{"compound": "In3AlSbP2As", "space_group": "Ima2", "method": "CHGNet 0.3.0 (machine-learned potential)", "volume [Å³/atom]": 27}
{"compound": "AlCoFe", "space_group": "I4mm, no. 107", "method": "WC", "net magnetic moment [μB/atom]": 1.0}
{"compound": "TaNbCo5Ni", "space_group": "P4/mmm", "method": "PET-OMat-S (machine-learned potential)", "volume [Å³/atom]": 12}
{"compound": "F6Li2W", "space_group": "P312, no. 149", "method": "r2SCAN", "formation energy [eV/atom]": -2.7}
{"compound": "Sr4Al5Si", "space_group": "Amm2", "method": "r2SCAN", "formation energy [eV/atom]": -0.3}
{"compound": "manganese monosulfide (MnS)", "space_group": "P42/mnm, no. 136", "method": "HSE06", "remark": "not the ground state", "net magnetic moment [μB/atom]": 2.5}
{"compound": "Sn2ZrS4Te2", "space_group": "P-3m1", "method": "r2SCAN+rVV10", "density of states within about 0.2 eV of the Fermi level [states/eV per atom]": 0.252}
{"compound": "MgHg2S2Se", "space_group": "I4mm", "method": "vdW-DF3-opt2", "formation energy [eV/atom]": -0.5}
{"compound": "CGe2Sn7", "space_group": "Imm2, no. 44", "method": "r2SCAN", "formation energy [eV/atom]": 0.4}
{"compound": "In4SSe", "space_group": "R-3m, no. 166", "method": "PBEsol", "density of states within about 0.4 eV of the Fermi level [states/eV per atom]": 0.354}
{"compound": "GaNiSc2", "space_group": "P4/mmm, no. 123", "method": "MACE-MPA-0 (machine-learned potential)", "shear modulus (Hill average) [GPa]": 41.97, "Young's modulus (Hill average) [GPa]": 108.0, "elastic constant C11 [GPa]": 130.8, "elastic constant C12 [GPa]": 64.07, "elastic constant C13 [GPa]": 64.19, "elastic constant C33 [GPa]": 113.2}
{"compound": "FeCoNi3", "space_group": "R3m", "system": "at 4 GPa", "method": "r2SCAN", "change in volume [%]": -1.817}
{"compound": "Al4SSe3", "space_group": "P3m1, no. 156", "method": "r2SCAN+rVV10", "remark": "doubtful: it includes the strain energy of another functional's geometry", "formation energy [eV/atom]": -0.9}
{"compound": "Al2PdPt3Y2", "space_group": "P3m1, no. 156", "system": "-1.5% uniaxial deformation along [0001], cell otherwise fixed", "method": "MACE-MPA-0 (machine-learned potential)", "energy relative to the unstrained cell [meV/atom]": 2.369, "uniaxial stress, positive in tension [GPa]": -2.673}
{"compound": "Ba2PbS4Sr", "space_group": "P2/m, no. 10", "method": "PET-MAD-S 1.6+D3(BJ) (machine-learned potential)", "bulk modulus [GPa]": 51}
{"compound": "1T-VTe2", "space_group": "P-3m1", "method": "r2SCAN+rVV10", "net magnetic moment [μB/atom]": 0.4}
{"compound": "NpNi2Ge2", "space_group": "P4/mmm", "system": "+0.5% uniaxial strain along [001]", "method": "PBEsol", "volume [Å³/atom]": 15}
{"compound": "RbTaBr3", "space_group": "P63/mmc", "system": "on the lattice of RbVBr3", "method": "r2SCAN", "remark": "doubtful: a missing or small moment may come from starting with too little spin, or none", "calculated band gap [eV]": 0.0}
{"compound": "O6ThTiZr", "space_group": "Cm, no. 8", "system": "uniaxial strain ∥ [100]: +1.6%", "method": "HSE06", "remark": "doubtful: two programs disagree under PBEsol", "mean electron effective mass [m_e]": 3.11}
{"compound": "Hf3Si4Ta4Ti", "space_group": "Amm2, no. 38", "system": "-2% isotropic strain within the (001) plane", "method": "PBEsol", "density of states within about 0.4 eV of the Fermi level [states/eV per atom]": 0.533, "energy relative to the unstrained cell [meV/atom]": 16.31, "mean in-plane stress, positive in tension [GPa]": -8.210}
{"compound": "Co4Ir3Ni", "space_group": "P4mm, no. 99", "method": "optPBE-vdW", "volume [Å³/atom]": 12}
{"compound": "B3InN4", "space_group": "Cm, no. 8", "method": "r2SCAN+rVV10", "hole mass (harmonic mean over directions) [m_e]": 0.584, "shear modulus (Hill average) [GPa]": 58.27, "Young's modulus (Hill average) [GPa]": 155.2, "Poisson's ratio (Hill average)": 0.332, "longitudinal speed of sound in a polycrystal [km/s]": 7.450}
{"compound": "Co5Fe7Pt2", "space_group": "P4/mmm, no. 123", "system": "under 3 GPa pressure", "method": "r2SCAN", "net magnetic moment [μB/atom]": 2.1}
{"compound": "C6H6O4", "space_group": "P21, no. 4", "system": "under 4 GPa pressure", "method": "SevenNet-0+D3(BJ) (machine-learned potential)", "volume [Å³/atom]": 8, "experiment": "C6H6O4 (P21) at ambient pressure: volume = 9.73 Å³/atom (173 K, diffraction)"}